| Compound | Space group | System | experiment | Functional | Remark | Result |
|---|---|---|---|---|---|---|
| CuCrNbO4 | C222_1, no. 20 | - | - | r²SCAN | - | maximum site-projected spin moment 3.610 μB |
| Cr2AlVSe6 | R3 | on the lattice of Cr2AlNbSe6 | - | PBE | - | maximum site-projected spin moment 3.382 μB |
| CaMnF4 | I4/mcm, no. 140 | +2.4% biaxial strain parallel to (001) | - | PBEsol | - | maximum site-projected spin moment 4.547 μB |
| InAlCuO4 | R3m | - | - | HSE06 | - | maximum site-projected spin moment 0.792 μB |
| Cs2Mn3SiF12 | R-3m | - | - | r²SCAN | - | maximum site-projected spin moment 4.620 μB |
| MnZrO3 | R-3, no. 148 | - | - | PBEsol | - | maximum site-projected spin moment 4.283 μB |
| Sr2RuSnO6 | P4/mbm | - | - | HSE06 | - | maximum site-projected spin moment 1.460 μB |
| MnZnSb2O7 | C2, no. 5 | - | - | PBEsol+U | - | maximum site-projected spin moment 4.145 μB |
| rhombohedral BiFeO3 | R3c | -2% uniaxial strain along [1-100] | unstrained BiFeO3 (rhombohedrally distorted perovskite, R3c): ordered moment 4.11 μB (single crystal, for Fe) | PBEsol | - | maximum site-projected spin moment 3.600 μB; E_strain 1.763 meV/atom; uniaxial stress (+ tensile, − compressive) -2.300 GPa |
| MnCl3 | - | 2D slab | - | r²SCAN | - | maximum site-projected spin moment 3.811 μB |
| Ba2Ni2VF12 | P-1, no. 2 | - | - | r²SCAN | - | maximum site-projected spin moment 1.750 μB |
| NaCoVO4 | Cmcm | - | - | r²SCAN | - | maximum site-projected spin moment 2.670 μB |
| NaCr3O2F6 | P2_1/c, no. 14 | - | - | r²SCAN | - | maximum site-projected spin moment 2.870 μB |
| Ir2CoO6 | C2/c | - | - | r²SCAN | - | maximum site-projected spin moment 2.590 μB |
| LiV8GaO16 | P-1, no. 2 | - | - | r²SCAN | - | maximum site-projected spin moment 1.800 μB |
| TaCo2 | Fd-3m, no. 227 | same cell size and shape as TaV2 | - | PBE | doubtful | maximum site-projected spin moment 0.001 μB; spin polarisation of the electronic states near the Fermi level -18.11 % |
| Ba2FeNbO6 | P4/mmm, no. 123 | P4/mmm ordering, 67% unlike pairs | - | r²SCAN | - | maximum site-projected spin moment 4.127 μB; total energy with respect to the P4/mmm configuration with 33% unlike-atom pairs -11.87 meV/atom |
| CdMnSe2 | P3m1, no. 156 | - | - | PBE | - | maximum site-projected spin moment 4.338 μB |
| TiBr3 | - | 2D slab, uniaxially strained by +1.5% along a shortest lattice vector, transverse dimensions unchanged | - | r²SCAN | - | maximum site-projected spin moment 0.874 μB |
| MnHgVO4 | Cmcm, no. 63 | - | - | PBE+U | - | maximum site-projected spin moment 4.610 μB |
| Fe3Co3Si2 | R3m, no. 160 | - | - | WC | - | maximum site-projected spin moment 2.675 μB |
| Bi2FeAlO6 | R3, no. 146 | - | - | WC | - | maximum site-projected spin moment 3.710 μB |
| rutile-type MnF2 | - | +3.6% biaxial strain parallel to (001) | unstrained MnF2 (rutile, P42/mnm): ordered moment 5 μB (for Mn) | SCAN | not the ground state | maximum site-projected spin moment 4.538 μB |
| MnFeIn4O8 | F-43m | +2% biaxial strain in the (001) plane | - | PW91 | not the ground state | maximum site-projected spin moment 4.577 μB |